Computed values

CeMg$_2$Rh$_3$ in P$\bar{3}$m1; r2SCAN meta-GGA; formation energy -0.7 eV/atom
Ba2In2O5 in Ima2; HSE06 hybrid DFT; theoretical minimum direct energy gap 2.19 eV [experiment: optical gap = 2.94 eV (at an unstated temperature, by diffuse reflectance spectroscopy, on a polycrystal)]
GaHf$_3$N$_2$ in P6$_3$/mmc, face: (0 0 1); r2SCAN meta-GGA; (001) surface energy (lowest-energy termination) 1.86 J/m^2; work function of the most stable (001) termination 4.19 eV
normal spinel Mg$_2$TiO$_4$; r2SCAN meta-GGA; lowest E$_f$ (antisite pair) 1.85 eV